monoclinic SnGe3S2Te2 (Pm, monoclinic), Se_S (5-fold site), 1 of 8 replaced; r²SCAN; lattice constant a: 6.207 Å; lattice constant b: 4.041 Å; lattice constant c: 8.848 Å; mean distance from the doped site to its 5 nearest neighbours: 2.856 Å; change in volume per atom: 0.664 %
hexagonal W3Se2Te4 (P-6m2, hexagonal), Br_Se, 1 of 8 replaced; r2SCAN+rVV10; lattice constant a: 3.465 Å; lattice constant c: 21.51 Å; mean distance from the doped site to its 3 nearest neighbours: 2.664 Å; change in volume per atom: 0.678 %
orthorhombic SnCdCu2S2Se2 (Fmm2, orthorhombic), As_Se, 1 of 8 replaced; r²SCAN; lattice constant a: 8.009 Å; lattice constant b: 8.089 Å; lattice constant c: 11.25 Å; mean distance from the doped site to its 4 nearest neighbours: 2.460 Å; change in volume per atom: -0.136 %
rhombohedral In3ScS6 (R3, rhombohedral); r²SCAN; lattice constant a: 6.570 Å; lattice constant c: 17.70 Å
tetragonal Mn4HfAs2 (P4_2/mnm, tetragonal); GGA-PBEsol; lattice constant a: 6.938 Å; lattice constant c: 3.741 Å; density: 10.11 g/cm³; mean distance to the nearest neighbour: 2.371 Å; shortest distance between two atoms: 2.299 Å
tetragonal CZTSe (I-42m, tetragonal), Cl_Se, 1 of 16 replaced; r²SCAN; lattice constant a: 5.713 Å; lattice constant c: 11.42 Å; mean distance from the doped site to its 4 nearest neighbours: 2.618 Å; change in volume per atom: 0.696 %
SnGeSSe3 (Cm); r2SCAN+D3(BJ); lattice constant a: 13.79 Å; lattice constant b: 3.678 Å; lattice constant c: 12.68 Å; density: 5.344 g/cm³; mean distance to the nearest neighbour: 2.541 Å; β of the conventional cell: 117.2 °
monoclinic Mo3TaSi2Ge6 (Pm, monoclinic); r²SCAN; lattice constant a: 6.333 Å; lattice constant b: 3.420 Å; lattice constant c: 8.622 Å
Pb8Se5Te3 (C2/m), S substituting for Te (site 1 of 2), 1 in 9; r²SCAN; lattice constant a: 7.704 Å; lattice constant b: 4.445 Å; lattice constant c: 29.14 Å; mean distance from the doped site to its 6 nearest neighbours: 3.063 Å; change in volume per atom: -1.051 %
Ti3Bi (C2/c); r²SCAN; lattice constant a: 11.99 Å; lattice constant b: 10.75 Å; lattice constant c: 5.311 Å
orthorhombic Al7Ag5Sr (Imm2, orthorhombic), Pd_Ag (12-fold site), doped with 20% palladium; r²SCAN; lattice constant a: 5.500 Å; lattice constant b: 9.279 Å; lattice constant c: 9.071 Å; mean distance from the doped site to its 12 nearest neighbours: 2.907 Å; change in volume per atom: -1.631 %
orthorhombic Si2GeSn (Pmm2, orthorhombic), As_Sn (next to 2 Ge and 2 Sn), 1 of 8 replaced; r²SCAN; lattice constant a: 4.025 Å; lattice constant b: 4.069 Å; lattice constant c: 11.60 Å; mean distance from the doped site to its 4 nearest neighbours: 2.593 Å; change in volume per atom: -1.177 %
rhombohedral Y8C3NSe4 (R-3m, rhombohedral), Cl_Se (site 1 of 2), 1 of 8 replaced; r²SCAN; lattice constant a: 7.463 Å; lattice constant c: 19.63 Å; mean distance from the doped site to its 6 nearest neighbours: 2.953 Å; change in volume per atom: -0.486 %
triclinic Sc16Zr2As6P9S3 (P1, triclinic), dopants on mutually distant sites; r²SCAN; lattice constant a: 8.464 Å; lattice constant b: 10.00 Å; lattice constant c: 10.01 Å; shortest distance between the two Zr atoms: 6.532 Å
Rb4CdP2 (R-3m), K substituting for Rb (9-fold site), 1 in 16; r²SCAN; lattice constant a: 5.937 Å; lattice constant c: 27.80 Å; mean distance from the doped site to its 9 nearest neighbours: 3.701 Å; change in volume per atom: -0.641 %
cubic Ba3GeO5 (P-43m, cubic), Ca_Ba, 1 of 12 replaced; r²SCAN; lattice constant a: 5.508 Å; mean distance from the doped site to its 6 nearest neighbours: 2.455 Å; change in volume per atom: -3.314 %
monoclinic IrRh3Ge4 (Pm, monoclinic); r²SCAN; lattice constant a: 5.644 Å; lattice constant b: 3.375 Å; lattice constant c: 6.391 Å
orthorhombic barium metaplumbate (Imma, orthorhombic); r²SCAN; lattice constant a: 6.046 Å; lattice constant b: 8.536 Å; lattice constant c: 6.118 Å; vs measured: a = 6.02, b = 6.063, c = 8.501 Å (orthorhombic distorted perovskite, ceramic, 300 K, Ibmm setting, X-ray powder diffraction, on the paper's own axes)
monoclinic In7P6Sb (Cm, monoclinic); r²SCAN; lattice constant a: 7.338 Å; lattice constant b: 4.237 Å; lattice constant c: 24.45 Å
Pb4Se3Te (Imm2); GGA-PBEsol; lattice constant a: 6.202 Å; lattice constant b: 12.38 Å; lattice constant c: 6.202 Å; density: 8.324 g/cm³; mean distance to the nearest neighbour: 3.053 Å; shortest distance between two atoms: 2.992 Å
triclinic WVO5 (P1, triclinic); r²SCAN; lattice constant a: 3.798 Å; lattice constant b: 3.933 Å; lattice constant c: 6.334 Å; density: 5.791 g/cm³; mean distance to the nearest neighbour: 1.783 Å; mean distance from V to its nearest neighbour: 1.620 Å
orthorhombic Al3GaN3P (Amm2, orthorhombic); r²SCAN; lattice constant a: 3.296 Å; lattice constant b: 6.699 Å; lattice constant c: 9.245 Å
monoclinic Ga2ZnCu2S5 (Cm, monoclinic); r²SCAN; lattice constant a: 19.49 Å; lattice constant b: 3.746 Å; lattice constant c: 5.354 Å; density: 4.348 g/cm³; mean distance to the nearest neighbour: 2.275 Å; β of the conventional cell: 105.9 °
BaFeAl3 (Pm-3m), Mn substituting for Fe, 1 in 7; r²SCAN; lattice constant a: 4.696 Å; mean distance from the doped site to its 6 nearest neighbours: 2.365 Å; change in volume per atom: 0.654 %
rhombohedral Ta3TiO6 (R-3, rhombohedral), P_O (4-fold site), 1 of 24 replaced; r²SCAN; lattice constant a: 7.989 Å; lattice constant c: 14.48 Å; mean distance from the doped site to its 4 nearest neighbours: 2.424 Å; change in volume per atom: 1.687 %
cubic magnesium telluride (F-43m, cubic), Ag_Mg, 1 of 27 replaced; r²SCAN; lattice constant a: 6.463 Å; mean distance from the doped site to its 4 nearest neighbours: 2.803 Å; change in volume per atom: -0.107 %
Cs2Tl3Br5 (C2/m), Pb substituting for Tl (6-fold site), 1 in 9; r²SCAN; lattice constant a: 17.57 Å; lattice constant b: 4.595 Å; lattice constant c: 12.81 Å; mean distance from the doped site to its 6 nearest neighbours: 3.082 Å; change in volume per atom: -2.365 %
cubic ZnBe3Te4 (P-43m, cubic), B_Be, doped with 16.7% boron; r²SCAN; lattice constant a: 5.754 Å; mean distance from the doped site to its 4 nearest neighbours: 2.431 Å; change in volume per atom: -1.106 %
rhombohedral ZrYN2 (R-3m, rhombohedral); r²SCAN; lattice constant a: 3.325 Å; lattice constant c: 16.48 Å
monoclinic TiHfGe2O8 (Pm, monoclinic), S_O (site 1 of 8), doped with 6.25% sulfur; HSE; lattice constant a: 4.675 Å; lattice constant b: 3.025 Å; lattice constant c: 9.265 Å; mean distance from the doped site to its 3 nearest neighbours: 2.239 Å; change in volume per atom: 5.654 %
orthorhombic Ca2CdSbBi (Cmc2_1, orthorhombic); GGA-PBEsol; lattice constant a: 4.668 Å; lattice constant b: 17.47 Å; lattice constant c: 7.163 Å; density: 5.952 g/cm³; mean distance to the nearest neighbour: 3.008 Å; shortest distance between two atoms: 2.888 Å
In2TeS, F substituting for S in a sheet, 1 in 9; r²SCAN; lattice constant a: 4.130 Å; height between the outermost atoms: 5.373 Å; mean distance from the doped site to its 3 nearest neighbours: 2.399 Å; change in area per atom: 0.219 %